Computed values

With GFN1-xTB (tight binding), we obtain for Ge1 N4 Si2 in Pm, No. 6 (+1% biaxial strain in the (001) plane) a volume of 12.0 Å³/atom. With PBE, we obtain for Cr2 Fe1 S2 Se2 in C2/m, No. 12 (+0.8% biaxial strain in the (001) plane) a volume of 17.6 Å³/atom. Calculations on Au1 Cu4 Pd3 in Pmm2, No. 25 (-2% uniaxial strain along [001]) with EAM (force field) yield a volume of 13.7 Å³/atom. Calculations on B4 In1 N5 in R3m, No. 160 with r2SCAN yield a volume of 7.6 Å³/atom. With MACE-MPA-0 (machine-learned potential), we obtain for Al3 As2 Sb1 in Imm2, No. 44 a volume of 25.2 Å³/atom. With PBE, we obtain for Co2 Fe3 Pd1 in Cmmm, No. 65 a volume of 12.4 Å³/atom. With r2SCAN, we obtain for S6 Se1 Zn7 in Imm2, No. 44 a volume of 20.0 Å³/atom. With PBEsol, we obtain for Ca1 Fe4 O8 in R3̄m, No. 166 a volume of 11.2 Å³/atom. With r2SCAN, we obtain for Cs3 O8 Ta1 in I4̄2m, No. 121 a volume of 19.1 Å³/atom. With PET-OMat-S (machine-learned potential), we obtain for Nb1 Si4 Ta1 Ti2 in Pmmm, No. 47 a volume of 15.4 Å³/atom. Calculations on Mn2 S1 Se1 in P3m1, No. 156 (-0.8% biaxial strain in the (10-10) plane) with PBE (remark: not the ground state) yield a volume of 24.4 Å³/atom. With PET-OMAD-S (machine-learned potential), we obtain for SnGe4Si in C2 a volume of 21.4 Å³/atom. Calculations on Hf3N2O3 in Cmc21 with MACE-MPA-0 (machine-learned potential) yield a volume of 14.2 Å³/atom. In the lab, unstrained In6 Se7 (P21) shows a volume of 25.55 Å³/atom (diffraction). Calculations on In6 Se7 in P2₁/m, No. 11 (-2% uniaxial strain along [100]) with SevenNet-0 (machine-learned potential) yield a volume of 27.0 Å³/atom. With PBE, we obtain for Co1 Cu1 Nb2 in P4/mmm, No. 123 (-1% uniaxial strain along [110]) a volume of 14.6 Å³/atom. Experimentally, KH (Fm-3m) has a volume of 23.15 Å³/atom (diffraction). Calculations on KH in Fm-3m with optB88-vdW yield a volume of 21.9 Å³/atom.